Simulation summary

Compound	Space group	Functional	Result	expt.
orthorhombic CrAs	Pnma	PBEsol	lattice constant a 5.445 Å; lattice constant b 3.538 Å; lattice constant c 6.007 Å	a = 5.741, b = 3.486, c = 6.222 Å (diffraction, on the paper's own axes)
hexagonal GaN	-	PBE+D3	static dielectric constant 10	static permittivity 9 (hexagonal, 298 K)
cubic Hf₃N₄	I4̄3d	LDA	formation energy -1.9 eV per atom	-
tetragonal HgF	I4/mmm	r2SCAN	lattice constant a 3.673 Å; lattice constant c 10.969 Å	a = 3.66, c = 10.9 Å (calomel type (D3_1))